Simulation summary

La₃Ir₂Zn₃ (Cmcm); DFT-r2SCAN; enthalpy of formation -0.59 eV per atom
nickel pyrovanadate (P2₁/c); DFT-r2SCAN; enthalpy of formation -2.09 eV per atom
KZn(CO3)F (P-6c2); r2SCAN+rVV10; enthalpy of formation -2.04 eV per atom
LaAgOTe (P4/nmm); DFT-HSE06; enthalpy of formation -2.06 eV per atom
C49-titanium disilicide; DFT-PBEsol; enthalpy of formation -0.67 eV per atom [lab value: TiSi2 (Fddd): formation enthalpy -170 kJ/mol (give or take 0.029, by high-temperature calorimetry)]
Ca6SnO8 (Fm-3m); r2SCAN+rVV10; enthalpy of formation -3.04 eV per atom
MgAgIn2 (P4/mmm); DFT-r2SCAN; enthalpy of formation -0.07 eV per atom
potassium triniobate (P2₁/c); HSEsol; enthalpy of formation -2.73 eV per atom